Q: What does rev-vdW-DF2 give for monoclinic Pb7GeO8 [Cm, monoclinic]?
A: The cell volume per atom is 19 Å³/atom.

Task: estimate the DFT (LDA) result for trigonal Ge3Si [P3m1, trigonal] (-0.5% strain applied along the [0001] axis).
Answer: cell volume per atom 21 Å³/atom

Experiment gives LiC (Immm) a volume of 11.99 Å³/atom (diffraction).
Task: estimate the PET-MAD-S 1.6 (machine-learned potential) result for orthorhombic LiC [Immm, orthorhombic].
Answer: cell volume per atom 12 Å³/atom

When unstrained FeZn13 (C2/m) is measured, the volume is 14.66 Å³/atom (293 K, diffraction).
Task: estimate the MACE-MPA-0 (machine-learned potential) result for zeta phase FeZn13 ((001)-plane biaxial strain: +1%).
Answer: cell volume per atom 15 Å³/atom

Experiment gives LiBr (Fm-3m) a volume of 20.81 Å³/atom (diffraction).
Task: estimate the RPBE result for NaCl-type lithium bromide.
Answer: cell volume per atom 22 Å³/atom

Task: estimate the DFT (PBEsol) result for rhombohedral RhAl3 [R-3m, rhombohedral].
Answer: cell volume per atom 15 Å³/atom

Task: estimate the DFT (PBE) result for NbMoCSi [Pmm2].
Answer: cell volume per atom 14 Å³/atom

Task: estimate the optB88-vdW result for rhombohedral ScGaP2 [R-3m, rhombohedral].
Answer: cell volume per atom 18 Å³/atom

Q: What does DFT (PBE) give for monoclinic SrV2Hg2 [C2/m, monoclinic]?
A: The cell volume per atom is 23 Å³/atom.

Task: estimate the DFT (r2SCAN) result for hexagonal PaN (protactinium mononitride) [P6_3/mmc, hexagonal].
Answer: cell volume per atom 15 Å³/atom

Q: What does PET-OMat-S (machine-learned potential) give for monoclinic ZrTa3C4 [C2/m, monoclinic] ((001)-plane biaxial strain: +0.5%)?
A: The cell volume per atom is 12 Å³/atom.

Task: estimate the DFT (r2SCAN) result for ZrTi3O8 [Cm] (at 5 GPa).
Answer: cell volume per atom 12 Å³/atom

Q: What does PET-OMat-S (machine-learned potential) give for monoclinic GaAl3B2As6 [Cm, monoclinic] ((001)-plane biaxial strain: -0.5%)?
A: The cell volume per atom is 20 Å³/atom.

Task: estimate the DFT (PBE) result for hexagonal Ta2V2CN3 [P-6m2, hexagonal].
Answer: cell volume per atom 10 Å³/atom

Task: estimate the DFT (PBE) result for tetragonal Fe3Co2Ni [P4/mmm, tetragonal].
Answer: cell volume per atom 11 Å³/atom

Task: estimate the PET-MAD-S 1.6+D3(BJ) (machine-learned potential) result for monoclinic InI3 (indium triiodide) [P2_1/c, monoclinic] ((001)-plane biaxial strain: -1.5%).
Answer: cell volume per atom 42 Å³/atom

Q: What does DFT (PBEsol) give for hexagonal ScMg2Se3F [P-6m2, hexagonal]?
A: The cell volume per atom is 18 Å³/atom.

Q: What does DFT (PBE) give for tetragonal TiV4Si3 [I4/mcm, tetragonal] ((001)-plane biaxial strain: +1.2%)?
A: The cell volume per atom is 14 Å³/atom.

Q: What does DFT (PBE) give for monoclinic HfZr3Si4 [Pm, monoclinic]?
A: The cell volume per atom is 18 Å³/atom.

Task: estimate the DFT (r2SCAN) result for tetragonal NbW [P4/nmm, tetragonal].
Answer: cell volume per atom 17 Å³/atom

Task: estimate the DFT (PBE) result for monoclinic Mg3CdZn2O6 [Cm, monoclinic] ((001)-plane biaxial strain: +1%).
Answer: cell volume per atom 13 Å³/atom

Task: estimate the PET-OMAD-S+D3(BJ) (machine-learned potential) result for W2Se3Te [P-3m1] (P-3m1 order with 6% unlike pairs).
Answer: cell volume per atom 20 Å³/atom

Task: estimate the PET-OMat-S (machine-learned potential) result for rhombohedral SmLa [R-3m, rhombohedral].
Answer: cell volume per atom 35 Å³/atom

In experiments on unstrained TiPd (Pm-3m), the volume is 16.08 Å³/atom (diffraction).
Task: estimate the PET-MAD-S 1.6 (machine-learned potential) result for B19 TiPd [Pmma, orthorhombic] (+3% strain applied along the [010] axis).
Answer: cell volume per atom 16 Å³/atom